fcc Ru, (0 0 1) slab, film 16.9 angstroms in thickness
functional: DFT-PBEsol
mean nearest-neighbour (NN) spacing: 2.614 angstrom
film thickness (nucleus to nucleus): 14.91 angstrom
minimum nearest-neighbour distance: 2.578 angstrom

ordered W0.5Mo0.5S2 [Pmmn, #59], freestanding sheet, 2-layer stack
functional: HSE06@PBE
calculated energy band gap: 1.82 eV
observed: W0.5Mo0.5S2 (alloy, P63/mmc): optical gap = 1.87 eV (1 layer, reflectance contrast at room temperature)

GaIn2S4 [P3m1, #156], freestanding sheet, 2-layer stack
functional: DFT (LDA)
DOS within ~0.2 eV of E_F: 0.430 states/eV per atom

WMoC [P3m1]
functional: DFT-PBEsol
calculated energy band gap: 0.00 eV

CuCo [P-6m2, #187], (11-20) slab, film 5.0 angstroms in thickness
functional: DFT-PBE
WF: 4.45 eV

anti-NiAs-type NbN
functional: DFT-PBEsol
DOS within ~0.2 eV of E_F: 0.210 states/eV per atom
mean Fermi speed: 4.531 10⁵ m/s

CoNi [R-3m], (11-20) surface, 3.7 Å film
functional: DFT (LDA)
remark: doubtful
near-E_F spin polarization: -82.35 %

AlGaScN3 [I4mm, #107], S_N center (next to 1 Al, 1 Ga and 4 Sc), 6.67% S doping, -2% biaxial strain in the (001) plane
functional: DFT-PBEsol
a-axis length: 2.987 angstrom
lattice parameter c: 13.57 angstrom
mean distance between the dopant and its 6 nearest neighbours: 2.354 angstrom
relative change in mean atomic volume: 5.587 %